- (111)-oriented K2PtCl6-type Rb2TiCl6 surface, 11.4 Å thick: PBEsol theoretical band gap 2.21 eV
- (100)-oriented FeB-type HfSi surface, 13.7 Å thick: r2SCAN+rVV10 theoretical band gap 0.00 eV
- (100)-oriented monoclinic ordered W0.5Mo0.5Si2 surface (C2/m), 7.8 Å thick: PBE N(E) within ~0.2 eV of EF 0.539 states/eV per atom
- tetragonal ordered LuSe0.5S0.5 (P4/mmm): PBE volume 21.0 Å³/atom
- hexagonal Al2 Ba1 P2 (P6_3/mmc): MACE-MPA-0 (machine-learned potential) volume 24.3 Å³/atom
- L10 NiFe (P4/mmm): LDA N(E) within ~0.2 eV of EF 0.641 states/eV per atom, mean Fermi speed 4.763 10⁵ m/s, spin polarization near the Fermi level -52.11 %, maximum spin magnetic moment on a single atom 2.765 Bohr magnetons; vs measured: NiFe (alloy, Fm-3m): ordered moment = 2.6 μB (for Fe, neutron diffuse scattering)
- hexagonal Ba1 H3 Na1 Pd1 (P6_3/mmc): PBE lattice constant a 6.089 Å, c 6.201 Å, density ρ 4.499 g/cm3, average nearest-neighbor distance 2.058 Å, average distance d_avg from Na to the 6 nearest atoms 2.360 Å; vs measured: a = 6.049, c = 6.061 Å (single crystal, 150 K, single-crystal X-ray diffraction)
- A15 Ti3Hg (Pm-3n), neutral Hg-on-Ti antisite defect (HgTi), 32-atom supercell, Ti-rich conditions: r²SCAN (remark: doubtful: it includes the strain energy of another functional's geometry) energy of formation 1.75 eV
- cubic Ag1 Cs2 F6 Y1 (Fm-3m), neutral Y-on-Ag antisite defect (YAg), supercell size: 40 atoms, reference: pure elements: SevenNet-l3i5 (machine-learned potential) energy of formation -4.54 eV
- rhombohedral Pb1 Se2 Sn1 (R-3m): PBE volume 28.8 Å³/atom
- rhombohedral Ge2 Sb1 V1 (R3m): PBEsol ΔHf 0.17 eV/atom
- HfZrO4 (P21), (001) surface, 15.6 Å film: PBEsol average nearest-neighbor distance 2.047 Å, geometric slab thickness excluding atomic radii 14.88 Å, shortest interatomic distance 1.919 Å
- (010)-oriented orthorhombic O2 Sn1 surface (Pbca), 4.8 Å thick: rigid-ion Morse (force field) E_surf 2.21 J/m2
- Si2GeC (P-4m2), neutral H interstitial, 32-atom cell, from the pure elements: LDA (remark: doubtful: it includes the strain energy of another functional's geometry) energy of formation 0.24 eV
- monoclinic Ga1 Sb3 Se4 Te2 (Cm), nanosheet, 2 ML: r²SCAN (remark: doubtful) ionization potential 4.79 eV
- (11-20)-oriented rhombohedral In1 Se1 Te1 Y1 surface (R3m), 8.4 Å thick: HSE06 ionization potential 4.30 eV